DFT results

BLYP gives samarium orthophosphate (space group No. 14) (remark: of the electrons alone, at long wavelengths) a refraction index of 1.85 and a n_max − n_min of 0.0799.
BLYP gives NdScO3 (space group Pnma) (remark: of the electrons alone, at long wavelengths) a refraction index of 2.19 and a n_max − n_min of 0.0591. In experiments on NdScO3 (Pnma), the refractive index is 2.15 (film, ellipsometry at 400 nm).
HSE06+D3 gives rock-salt sodium fluoride (remark: of the electrons alone, at long wavelengths) a refraction index of 1.34 and a n_max − n_min of 0.000. Experiment gives it a refractive index of 1.326 (single crystal, visible).
B3LYP gives trirutile zinc tantalate (remark: of the electrons alone, at long wavelengths) a refraction index of 2.18 and a n_max − n_min of 0.0811.
r²SCAN gives CsCl-type caesium iodide (space group No. 221) (r2SCAN-D4 optimized structure) (remark: of the electrons alone, at long wavelengths) a refraction index of 1.77 and a n_max − n_min of 0.000. In the lab, it shows a refractive index of 1.84 (at 420 nm, Na-activated scintillator).
PBE predicts that paraelectric SbSI (space group Pnma) (remark: of the electrons alone, at long wavelengths) has a refraction index of 2.87 and a n_max − n_min of 1.03. Measurements on SbSI (phase not stated) find a refractive index of 3.8 (single crystal, greatest principal value, typical value).
r2SCAN with spin-orbit coupling, by independent particles and with the shift to HSE06's gap, at long wavelengths gives lithium iodide (space group No. 225) (structure relaxed with r2SCAN+rVV10) a refraction index of 2.03 and a n_max − n_min of 0.000. When it is measured, the refractive index is 1.906 (extrapolated to infinite wavelength).
r²SCAN gives perovskite potassium trifluorozincate (r2SCAN-D4 optimized structure) (remark: of the electrons alone, at long wavelengths) a refraction index of 1.51 and a n_max − n_min of 0.000. Measurements on it find a refractive index of 1.53 (at 589 nm).
PBE+U gives triclinic disilver dimolybdate (remark: it relaxed far from the starting structure; of the electrons alone, at long wavelengths) a refraction index of 2.38 and a n_max − n_min of 0.328.
r²SCAN predicts that corundum-type Mg4Nb2O9 (structure relaxed with r2SCAN+rVV10) (remark: of the electrons alone, at long wavelengths) has a refraction index of 1.95 and a n_max − n_min of 0.0205.
r2SCAN0 gives CaSnSiO5 (space group C2/c) (remark: of the electrons alone, at long wavelengths) a refraction index of 1.72 and a n_max − n_min of 0.0429. As measured, it has a refractive index of 1.784 (malayaite, at 589 nm, single value given for biaxial mineral).
r²SCAN predicts that ScF3 (space group Pm-3m) (on the r2SCAN+rVV10 structure) (remark: of the electrons alone, at long wavelengths) has a refraction index of 1.46 and a n_max − n_min of 0.000. When ScF3 (Pm-3m) is measured, the refractive index is 1.4 (single crystal, refractometry at 589 nm).
HSE06+D3 gives lithium metagermanate (space group No. 36) (remark: of the electrons alone, at long wavelengths) a refraction index of 1.67 and a n_max − n_min of 0.0315. Experimentally, it has a refractive index of 1.73 (orthorhombic, at 589 nm).
r2SCAN+rVV10 with independent particles and G0W0's gap, at long wavelengths predicts that hexagonal cadmium(II) sulfide (structure relaxed with r2SCAN+rVV10) has a refraction index of 2.25 and a n_max − n_min of 0.00649. Experiment gives CdS (P63mc) a refractive index of 2.48 (hexagonal, 6mm, at 630 nm, uniaxial) and a size of the birefringence of 0.018 (single crystal, at 650 nm).
PBE gives tremolite Ca2Mg5Si8O22(OH)2 (remark: of the electrons alone, at long wavelengths) a refraction index of 1.66 and a n_max − n_min of 0.0376. In the lab, it shows a refractive index of 1.622 (tremolite, at 589 nm, single value for birefringent mineral) and a size of the birefringence of 0.027 (tremolite, at 589 nm, mean birefringence).
HSE06+D3 gives wurtzite GaN (space group P63mc) (remark: of the electrons alone, at long wavelengths) a refraction index of 2.25 and a n_max − n_min of 0.0309. In experiments on it, the refractive index is 2.33 (hexagonal, at 1240 nm, at 1 eV).
PBEsol predicts that B1 sodium bromide (remark: of the electrons alone, at long wavelengths) has a refraction index of 1.71 and a n_max − n_min of 0.000. In experiments on it, the refractive index is 1.641 (NaCl type, at 589 nm, 291 K).
r2SCAN+rVV10 with independent particles and HSE06's gap, at 589 nm gives rock-salt KBr (space group Fm-3m) (on the r2SCAN+rVV10 structure) a refraction index of 1.63 and a n_max − n_min of 0.000. In experiments on KBr (Fm-3m), the refractive index is 1.537 (long-wavelength limit, n infinity).
r2SCANh predicts that euclase (BeAlSiO4(OH)) (remark: of the electrons alone, at long wavelengths) has a refraction index of 1.64 and a n_max − n_min of 0.0200. Measurements on BeAlSiO4(OH) (P21/c) find a refractive index of 1.655 (euclase, single crystal, at 589 nm, single value) and a size of the birefringence of 0.019 (euclase, single crystal, at 589 nm).
PBE0 predicts that beryllonite (sodium beryllium phosphate) (space group No. 14) (remark: of the electrons alone, at long wavelengths) has a refraction index of 1.54 and a n_max − n_min of 0.00942. When NaBePO4 (P21/c) is measured, the refractive index is 1.558 (beryllonite, at 589 nm, monoclinic mineral) and the size of the birefringence is 0.009 (beryllonite, single crystal, at 589 nm).
r2SCAN+U+rVV10 with independent particles and G0W0's gap, at 589 nm predicts that Sr2CuO2Br2 (space group I4/mmm) (on the r2SCAN+U+rVV10 structure) has a refraction index of 2.21 and a n_max − n_min of 0.338.
HSEsol predicts that double perovskite Ca2InNbO6 (remark: of the electrons alone, at long wavelengths) has a refraction index of 2.03 and a n_max − n_min of 0.0220.
PBE gives galena (PbS) (space group Fm-3m) (remark: of the electrons alone, at long wavelengths) a refraction index of 3.98 and a n_max − n_min of 0.000. In experiments on PbS (Fm-3m), the refractive index is 4.1.
PBE0 gives dipotassium trimolybdate (space group No. 15) (remark: of the electrons alone, at long wavelengths) a refraction index of 1.69 and a n_max − n_min of 0.0756.
RPBE predicts that strontium gallate (space group No. 14) (remark: of the electrons alone, at long wavelengths) has a refraction index of 1.83 and a n_max − n_min of 0.0459.
HSE06+D3 predicts that wurtzite zinc(II) oxide (remark: of the electrons alone, at long wavelengths) has a refraction index of 1.93 and a n_max − n_min of 0.0146. As measured, it has a refractive index of 1.99 (powder, at 589 nm, average index) and a size of the birefringence of 0.016 (zincite, at 589 nm, uniaxial positive).
PBE gives beryl (Be3Al2Si6O18) (remark: of the electrons alone, at long wavelengths) a refraction index of 1.59 and a n_max − n_min of 0.00354. Experimentally, it has a refractive index of 1.582 (beryl, single crystal, at 589 nm, mean of the principal indices) and a size of the birefringence of 0.006 (beryl, single crystal, at 589 nm).
HSE06 gives thortveitite-type manganous pyrophosphate (space group No. 12) (structure relaxed with r2SCAN+D3) (remark: on the structure from r²SCAN+D3, of the electrons alone, at long wavelengths) a refraction index of 1.71 and a n_max − n_min of 0.0268. When Mn2P2O7 (C2/m) is measured, the refractive index is 1.695 (at 589 nm).
PBE gives orthorhombic Sb2Se3 (space group Pnma) (remark: of the electrons alone, at long wavelengths) a refraction index of 3.93 and a n_max − n_min of 1.28. Experimentally, it has a refractive index of 5.132 (at 633 nm, crystalline state, ellipsometry).
r2SCAN+rVV10 with independent particles and HSE06's gap, at 589 nm predicts that rock-salt BaSe (space group Fm-3m) (on the r2SCAN+rVV10 structure) has a refraction index of 2.31 and a n_max − n_min of 0.000. Experimentally, BaSe (Fm-3m) has a refractive index of 2.268 (cubic, at 589 nm, 298 K).
r2SCAN+D3 gives tetragonal zirconium oxide (remark: of the electrons alone, at long wavelengths) a refraction index of 2.26 and a n_max − n_min of 0.124. Measurements on ZrO2 (phase not stated) find a size of the birefringence of 0.07. Measurements on ZrO2 (tetragonal, P42/nmc) find a refractive index of 2.05 (film, visible region, approximate).
RPBE gives chalcopyrite copper gallium disulfide (remark: of the electrons alone, at long wavelengths) a refraction index of 2.97 and a n_max − n_min of 0.00915. Experimentally, it has a refractive index of 2.67 (chalcopyrite) and a size of the birefringence of 0.0057 (ne < no).